Calculated properties

crystal; space group; case; method; remark; calculated band gap [eV]; observed
1T-VS₂; P3̄m1; +2.4% [112̄0] uniaxial strain, lateral dimensions fixed; r2SCAN-L; -; 0.00; -
Ag₅Cr; Cmmm; -; r2SCAN+rVV10; -; 0.00; -
beta′-MoO₃; -; [010]–[001] shear strain: +2.25%; HSE06; -; 2.85; unstrained MoO3 (Pnma): band gap 2.8 eV (powder, diffuse reflectance)
Sn2Ge2RuP4; P1; -; HSE12s; -; 1.44; -
V₂MgO₆; C2/m; -; evGW0@r2SCAN; doubtful: a label or description may not fit the structure that was computed; 5.37; -
Au₂TlSb; R3̄m; -; HSE06; -; 0.00; -
CaLaNiCu; Amm2; -4.5% uniaxial strain along [001], other dimensions held; HSEsol; -; 0.00; -
Sc₂C; R3̄m; using the Y₂C cell parameters; PBEsol; -; 0.00; -
MgRaSbH; P3m1; -; HSE06; -; 2.33; -
Sc3SiTe2; C2/m; -; HISS; -; 0.00; -
InNa₂PS₄; I4̄2m; -; SG4; -; 2.15; -
AuCs₃O; Pm3̄m; -; r2SCAN; -; 0.00; -